Computed values

Task: estimate the MACE-MPA-0 (machine-learned potential) result for MgSrS₄ [I222, no. 23] (remark: without LO-TO splitting).
Answer: highest Γ-point phonon frequency 440 cm⁻¹

Task: estimate the LDA result for PbS [P2₁/m, no. 11] (P = 3 GPa) (remark: without LO-TO splitting).
Answer: highest Γ-point phonon frequency 268 cm⁻¹
In the lab, PbS (Fm-3m) at ambient pressure shows a highest zone-centre phonon of 65 cm⁻¹ (at 300 K).

Q: What does GGA-PBEsol give for Al₄Cu₅Ta [P4/mmm, no. 123] (remark: without LO-TO splitting)?
A: The highest Γ-point phonon frequency is 309 cm⁻¹.

Q: What does LDA give for ordered Zn₀.₂₅Cd₀.₇₅S₀.₂₅Te₀.₇₅ [P3m1, no. 156] (remark: without LO-TO splitting)?
A: The highest Γ-point phonon frequency is 281 cm⁻¹.

Task: estimate the r²SCAN result for Tl₂VF₄ [I4/mmm, no. 139] (+2.4% equibiaxial strain in (001)) (remark: without LO-TO splitting).
Answer: highest Γ-point phonon frequency 396 cm⁻¹

Task: estimate the HSE06+D3 result for trigonal Se (remark: without LO-TO splitting).
Answer: highest Γ-point phonon frequency 265 cm⁻¹
In the lab, Se (P3121) shows a highest zone-centre phonon of 233 cm⁻¹ (trigonal, vibrational spectroscopy).

Q: What does GGA-PBEsol give for Os3As2 [P-3m1] (+4.5% shear strain between [0001] and [11-20]) (remark: without LO-TO splitting)?
A: The highest Γ-point phonon frequency is 283 cm⁻¹.

Q: What does GGA-PBEsol give for AuRb₂F [Cmcm, no. 63] (remark: without LO-TO splitting)?
A: The highest Γ-point phonon frequency is 234 cm⁻¹.

Q: What does GGA-PBEsol give for ordered Ba₁.₅Sr₀.₅ZnAsSb [Pm, no. 6] (remark: without LO-TO splitting)?
A: The highest Γ-point phonon frequency is 256 cm⁻¹.

Q: What does PET-OMat-S (machine-learned potential) give for Au₂Cs₃Br [Immm, no. 71] (P = 2 GPa) (remark: without LO-TO splitting)?
A: The highest Γ-point phonon frequency is 95 cm⁻¹.

Q: What does GGA-PBEsol give for AlSrO₃ [Pm-3m, no. 221] (sheared by +4.5% between the [110] and [001] axes) (remark: without LO-TO splitting)?
A: The highest Γ-point phonon frequency is 642 cm⁻¹.

Q: What does PET-MAD-S 1.6 (machine-learned potential) give for LaRbF₄ [P4/mmm, no. 123] (remark: without LO-TO splitting)?
A: The highest Γ-point phonon frequency is 370 cm⁻¹.

Q: What does r²SCAN give for ordered Zn₀.₂Cd₀.₈S₀.₄Se₀.₆ [R3m, no. 160] (-1% equibiaxial strain in (0001)) (remark: without LO-TO splitting)?
A: The highest Γ-point phonon frequency is 299 cm⁻¹.

Q: What does r²SCAN give for ordered CuIn₀.₅Ga₀.₅S₂ [I-4, no. 82] (same cell size and shape as Cu₂InGaSe₄) (remark: without LO-TO splitting)?
A: The highest Γ-point phonon frequency is 384 cm⁻¹.

Q: What does HSE06+D3(BJ) give for YLu2F3Br6 [C2/m] (-1% uniaxial strain along [001]) (remark: without LO-TO splitting)?
A: The highest Γ-point phonon frequency is 524 cm⁻¹.

Q: What does GGA-PBEsol give for ordered MgS₀.₆Se₀.₄ [Cm, no. 8] (-2.4% equibiaxial strain in (001)) (remark: without LO-TO splitting)?
A: The highest Γ-point phonon frequency is 373 cm⁻¹.

Task: estimate the r²SCAN result for Mg2YAs2 [P-3m1] (remark: without LO-TO splitting).
Answer: highest Γ-point phonon frequency 289 cm⁻¹

Q: What does r²SCAN give for InCu₄Mn [F-43m, no. 216] (+2% uniaxial deformation along [110]) (remark: without LO-TO splitting)?
A: The highest Γ-point phonon frequency is 326 cm⁻¹.

Q: What does LDA give for B3 MgSe (+1.5% equibiaxial strain in (001)) (remark: without LO-TO splitting)?
A: The highest Γ-point phonon frequency is 279 cm⁻¹.

Q: What does SG4 give for ordered VW₀.₅Mo₀.₅ [Fm-3m, no. 225] (P = 3 GPa) (remark: without LO-TO splitting)?
A: The highest Γ-point phonon frequency is 302 cm⁻¹.

Task: estimate the SevenNet-l3i5 (machine-learned potential) result for Hf₂Sc₂O₇ [C2/m, no. 12] (remark: without LO-TO splitting).
Answer: highest Γ-point phonon frequency 910 cm⁻¹

Q: What does HSE give for RbCsGeCl₄ [I4mm, no. 107] (remark: without LO-TO splitting)?
A: The highest Γ-point phonon frequency is 210 cm⁻¹.

Q: What does r²SCAN give for La₂Y₂ON₃ [Pm, no. 6] (remark: without LO-TO splitting)?
A: The highest Γ-point phonon frequency is 501 cm⁻¹.

Q: What does GGA-PBEsol give for ordered NbAs₀.₅P₀.₅ [Pc, no. 7] (sheared by +5.4% between the [100] and [010] axes) (remark: without LO-TO splitting)?
A: The highest Γ-point phonon frequency is 377 cm⁻¹.

Q: What does HSE give for TiNb₂C₃ [Immm, no. 71] (remark: without LO-TO splitting)?
A: The highest Γ-point phonon frequency is 661 cm⁻¹.

Task: estimate the MACE-MPA-0 (machine-learned potential) result for Cu₂GeS₂Se [Imm2, no. 44] (+1% equibiaxial strain in (001), other strain components zero) (remark: without LO-TO splitting).
Answer: highest Γ-point phonon frequency 316 cm⁻¹

Q: What does PET-OMat-S (machine-learned potential) give for ScPtCo2 [P4/mmm] (at 10 GPa) (remark: doubtful: it relaxed to a cell whose proportions differ from the given one's by over 8%; without LO-TO splitting)?
A: The highest Γ-point phonon frequency is 305 cm⁻¹.

Q: What does r²SCAN give for Zn₂Ag₂TeO₆ [C2/m, no. 12] (remark: without LO-TO splitting)?
A: The highest Γ-point phonon frequency is 667 cm⁻¹.

Q: What does GGA-PBEsol give for FeSi [P6/mmm, no. 191] (remark: without LO-TO splitting)?
A: The highest Γ-point phonon frequency is 466 cm⁻¹.
As measured, FeSi (cubic B20, P213) has a highest zone-centre phonon of 436 cm⁻¹ (Raman scattering).

Task: estimate the r2SCAN+D3(BJ) result for NbTe2Br2 [P-1] (+4.5% biaxial strain in the (001) plane, other dimensions held) (remark: without LO-TO splitting).
Answer: highest Γ-point phonon frequency 259 cm⁻¹

Task: estimate the GGA-PBEsol result for AuLaSrSTe₂ [Cmcm, no. 63] (-1.6% equibiaxial strain in (001)) (remark: without LO-TO splitting).
Answer: highest Γ-point phonon frequency 230 cm⁻¹

Task: estimate the HSE06+D3 result for PSF₃ [Pmn2₁, no. 31] (P = 1 GPa) (remark: without LO-TO splitting).
Answer: highest Γ-point phonon frequency 962 cm⁻¹